| formula | space group | experiment | method | bulk modulus B [GPa] |
|---|---|---|---|---|
| fluorite-type Ga2Au | - | - | PBE | 71 |
| Mg2HgZnO4 | P4mm | - | SevenNet-l3i5 (machine-learned potential) | 111 |
| monoclinic CdMnSb2S2 | Pm, no. 6 | - | SevenNet-l3i5 (machine-learned potential) | 31 |
| tetragonal ZrHfSe4 | I-4m2, no. 119 | - | PBEsol | 49 |
| hexagonal Nb3TaN4 | P-6m2, no. 187 | - | PET-OMAD-S (machine-learned potential) | 302 |
| rhombohedral PtTiSi4 | R-3m, no. 166 | - | PET-OMat-S (machine-learned potential) | 121 |
| tetragonal Fe2LiNaSb2 | P4mm, no. 99 | - | MACE-MPA-0 (machine-learned potential) | 38 |
| TaNbO4 | Cmmm | - | PET-OMat-S (machine-learned potential) | 232 |
| rock-salt ZnO | Fm-3m | bulk modulus = 202.5 GPa (powder, 300 K, high-pressure X-ray diffraction) | PBEsol | 188 |
| rhombohedral AgCo3Nb2 | R-3m, no. 166 | - | MACE-MPA-0 (machine-learned potential) | 182 |
| monoclinic AlInY2N4 | P2/m, no. 10 | - | PET-OMAD-S (machine-learned potential) | 180 |
| rhombohedral Mg2AsCl | R3m, no. 160 | - | PBE+D3(BJ) | 27 |